Simulation summary

crystal & symmetry & case & method & remark & result & observed \\
\hline
(112̄0)-oriented silicon carbide surface & #166 & 10.8-Å-thick slab & HSE & doubtful: the step to a band edge, which was taken from another method's bands, may not hold here & VBM depth below vacuum 5.1 eV & SiC (cubic, F-43m): ionisation energy = 7 eV (photoemission threshold) \\
CaGaGe & #194 & silicon-for-germanium substitution (Si_Ge), sublattice concentration 1/12 & SevenNet-l3i5 (machine-learned potential) & - & substitutional energy 0.2 eV & - \\
(100)-oriented Au₃Bi surface & #59 & 11.6-Å-thick slab & MS2 & doubtful & electronic DOS in a window of about ±0.2 eV centered on the Fermi energy 0.367 states/eV per atom & - \\
PdSn & - & (100) film, about 9 Å thick, with Bi for the outermost Sn & PW91 & - & calculated E_g 0.0 eV & - \\
Ta₂Nb₂P₃N & #5 & silicon-for-phosphorus substitution (Si_P) (next to 2 Nb and 4 Ta), 8.33% Si substitution & GGA-PBEsol & - & lattice parameter a 4.567 Å; cell length b 11.10 Å; cell length c 4.556 Å; mean dopant–neighbour distance over the 6 closest atoms 2.465 Å; change in average atomic volume 0.475 % & - \\
orthorhombic strontium hafnate & #62 & scandium-for-hafnium substitution (Sc_Hf), sublattice concentration 1/8 & r²SCAN & - & substitutional energy 3.2 eV & - \\
(112̄0)-oriented alumina surface & #148 & 7.2-Å-thick slab & GGA-PBEsol & - & VBM depth below vacuum 7.3 eV & - \\
TaNbW₂CN₃ & #99 & - & LDA & - & cell volume per atom 10 Å³ per atom & - \\
(110)-oriented TiMoSi₄ surface & #22 & 6.1-Å-thick slab & GGA-PBE & - & vacuum work function 4.3 eV & - \\
wurtzite ZnTe & P63mc & (11-20) surface, 6.4 Å film & GGA-PBEsol & - & conduction band minimum below the vacuum level 3.5 eV & ZnTe (zincblende, F-43m): electron affinity = 3.53 eV \\
In₂GaSb₂Bi & #44 & - & GGA-PBEsol & - & ΔH_f 0.0 eV per atom & - \\
CdPSe₃ & #148 & nanosheet, 2L & rev-vdW-DF2 & - & energy of cleavage 0.3 J/m² & - \\
CaBe₂CS & #156 & phosphorus-for-sulfur substitution (P_S), at a (0001) biaxial strain of +1.2% (ordered structure's axes), site fraction 1/6 & HSE & - & calculated largest spacing between adjacent energy levels near the Fermi level 1.768 eV; calculated HOMO-LUMO gap 0.000 eV & - \\
(010)-oriented Nb₂Se₃ surface & #11 & 5.2-Å-thick slab & r²SCAN & - & conduction band minimum below the vacuum level 4.4 eV & - \\
Ge₂SSe & - & nanosheet & HSE03 & - & VBM depth below vacuum 4.4 eV & - \\
Rb₂SeBr₃Cl₃ & #166 & - & PBE+D3 & doubtful: it includes the strain energy of another functional's geometry & ΔH_f -1.5 eV per atom & - \\
WCrB8 & C2/m & neutral B vacancy (site 2 of 4), 30-atom cell & GGA-PBEsol & - & electronic DOS in a window of about ±0.4 eV centered on the Fermi energy 0.245 states/eV per atom & - \\
Hf₃WSi₈ & #38 & tantalum-for-hafnium substitution (Ta_Hf) (site 2 of 2), sublattice concentration 1/12 & GGA-PBEsol & doubtful: the cells may differ in a second way, such as a distortion that only some of them made, so their differences needn't come from the stated change & substitutional energy 0.7 eV & - \\
(100)-oriented Li₂Bi₂Se₃S surface & #44 & 8.4-Å-thick slab & LDA & - & VBM depth below vacuum 5.0 eV & - \\
SnSiO₄ & #31 & - & mBJ & - & effective mass of electrons 0.36 m_0 & - \\
Bi₂Sb₂SeTe₅ & #8 & nanosheet, 2L & HSE & doubtful & conduction band minimum below the vacuum level 4.4 eV & - \\
(112̄0)-oriented Ga₂NAs surface & #156 & 5.4-Å-thick slab & GGA-PBEsol & - & calculated E_g^dir 0.974 eV & - \\
(100)-oriented titanium orthosilicate surface & #65 & 9.4-Å-thick slab & HSE & - & VBM depth below vacuum 8.6 eV & - \\
RbSr₃AsSe₂ & #123 & - & GGA-PBEsol & - & lattice parameter a 6.417 Å; cell length c 6.085 Å & - \\
In₂Ga₂Se₃Te & #6 & nanosheet, 1 monolayer & HSE06@PBE & doubtful & conduction band minimum below the vacuum level 3.9 eV & - \\
Ag₂TaNbO₆ & #5 & - & SevenNet-0 (machine-learned potential) & - & cell volume per atom 17 Å³ per atom & - \\
(112̄0)-oriented Sn₂GeSeTe₂ surface & #156 & 4.3-Å-thick slab & r²SCAN & - & conduction band minimum below the vacuum level 3.8 eV & - \\
YScAlN₃ & #1 & neutral yttrium monovacancy (V_Y) (site 2 of 2), relative to the pure elements, supercell of 24 atoms & revTPSS & doubtful: it includes the strain energy of another functional's geometry & formation enthalpy 8.2 eV & - \\
InN & F-43m & (110) surface, 7.1 Å film & GGA-PBE & - & conduction band minimum below the vacuum level 4.7 eV & InN (P63mc): electron affinity = 5.8 eV (approximate value) \\
tungstenite (tungsten disulfide) & #194 & nanosheet, 1 monolayer & LDA & - & calculated E_g^dir 2.044 eV & bulk WS2 (P63/mmc): smallest direct gap = 1.97 eV (spectroscopic ellipsometry) \\
hexagonal tungsten carbide & - & oxygen-for-carbon substitution (O_C), sublattice concentration 1/18 & r²SCAN+rVV10 & - & electronic DOS in a window of about ±0.4 eV centered on the Fermi energy 0.097 states/eV per atom & - \\
Pb₂SeS & #123 & - & GGA-PBEsol & - & θ_D^el 215.2 K & - \\